- Pb5Ti6SnO18 (P4mm): r2SCAN+rVV10 formation energy -2.59 eV/atom
- ZrNbO₄ (C2/c, no. 15): r²SCAN formation energy -3.19 eV/atom
- Pt₂GaSe₅F (Pmm2, no. 25): r2SCAN+rVV10 formation energy -0.82 eV/atom
- NiAl₂O₅ (C2/m, no. 12): r2SCAN+U formation energy -2.28 eV/atom
- Ba₆Si (P6̄2m, no. 189): r²SCAN formation energy -0.08 eV/atom
- BaSrTiF6 (P21/m): r2SCAN+U formation energy -3.77 eV/atom
- LaAl₃ (P6̄2m, no. 189): r²SCAN formation energy -0.45 eV/atom [measured: LaAl3 (P63/mmc): formation enthalpy -176 kJ/mol (powder, direct calorimetry)]
- Cs₂RhO₃ (Immm, no. 71): r²SCAN formation energy -1.17 eV/atom
- La₂Re₂O₇ (Cmc2₁, no. 36): HSE formation energy -2.42 eV/atom
- NaSrSb (P6₃/mmc, no. 194): r2SCAN+rVV10 formation energy -0.97 eV/atom
- TiNbNi₂ (Pmmn, no. 59): r²SCAN formation energy -0.26 eV/atom
- AgPt₂S₃ (P3̄m1, no. 164): r²SCAN formation energy -0.41 eV/atom